Simulation summary

At the r2SCAN meta-GGA level, hexagonal TiSb (titanium monoantimonide) (space group P6_3/mmc) shows a formation energy from the elements of -0.51 eV atom⁻¹.

According to optB86b-vdW, Sc2SnSb (space group R-3m) has a formation energy from the elements of -0.73 eV atom⁻¹.

According to r2SCAN meta-GGA, tetragonal Ti3MoRh (space group I4mm) has a formation energy from the elements of -0.42 eV atom⁻¹.

At the HSE06 hybrid DFT level, Ba3CrO6 (space group C2/m) shows a formation energy from the elements of -2.12 eV atom⁻¹.

According to r²SCAN+rVV10, orthorhombic Dy3GaS6 (space group Cmc2_1) has a formation energy from the elements of -2.04 eV atom⁻¹.

At the r2SCAN meta-GGA level, orthorhombic CdVO3 (space group Pnma) shows a formation energy from the elements of -2.13 eV atom⁻¹.

At the r²SCAN+D4 level, monoclinic Hf2Bi (space group C2/m) shows a formation energy from the elements of -0.22 eV atom⁻¹.

At the r2SCAN meta-GGA level, cubic Nd2MnGa6 (space group Fm-3m) shows a formation energy from the elements of -0.62 eV atom⁻¹.

According to HSE06 hybrid DFT, orthorhombic SrGa4Se7 (space group Pmn2_1) has a formation energy from the elements of -0.96 eV atom⁻¹.

According to r2SCAN meta-GGA, Fe13Si2 (space group P-1) has a formation energy from the elements of -0.12 eV atom⁻¹.

At the r²SCAN+rVV10 level, tetragonal palladium monoxide (space group P4_2/mmc) shows a formation energy from the elements of -0.62 eV atom⁻¹. Experimentally, PdO (P42/mmc) has a formation enthalpy of -115.5 kJ/mol (298.15 K).

According to r2SCAN meta-GGA, tetragonal NbAuAl2 (space group P4/mmm) has a formation energy from the elements of -0.32 eV atom⁻¹.

At the r2SCAN meta-GGA level, orthorhombic YCoAl2 (space group Cmcm) shows a formation energy from the elements of -0.49 eV atom⁻¹.

According to r2SCAN meta-GGA, tetragonal MnAu7 (space group I4/mmm) has a formation energy from the elements of -0.12 eV atom⁻¹.

According to r2SCAN meta-GGA, antifluorite lithia has a formation energy from the elements of -1.98 eV atom⁻¹. In experiments on it, the formation enthalpy is -597.9 kJ/mol (cubic, 298.15 K).

At the r2SCAN meta-GGA level, monoclinic CsNiO2 (space group C2/m) shows a formation energy from the elements of -1.33 eV atom⁻¹.

According to r2SCAN meta-GGA, orthorhombic Ba3WN4 (space group Pbca) has a formation energy from the elements of -1.14 eV atom⁻¹.

At the r2SCAN meta-GGA level, full-Heusler Co2MnSi shows a formation energy from the elements of -0.49 eV atom⁻¹. In experiments on it, the formation enthalpy is -169.6 kJ/mol (powder, 298 K, high-temperature direct synthesis calorimetry).

At the r²SCAN+rVV10 level, cubic HoS (holmium monosulfide) (space group Fm-3m) shows a formation energy from the elements of -2.29 eV atom⁻¹.

According to r²SCAN+rVV10, monoclinic YSb3S6 (space group P2_1/m) has a formation energy from the elements of -0.80 eV atom⁻¹.

At the r2SCAN meta-GGA level, Ti4CuBi2 (space group I4/mcm) shows a formation energy from the elements of -0.24 eV atom⁻¹.

According to r2SCAN meta-GGA, Cu5O2(AsO4)2 (space group P-1) has a formation energy from the elements of -0.99 eV atom⁻¹.

At the r2SCAN meta-GGA level, Heusler Ru2FeSi shows a formation energy from the elements of -0.46 eV atom⁻¹.

According to r2SCAN meta-GGA, orthorhombic Cs2Ni3S4 (space group Fmmm) has a formation energy from the elements of -0.90 eV atom⁻¹.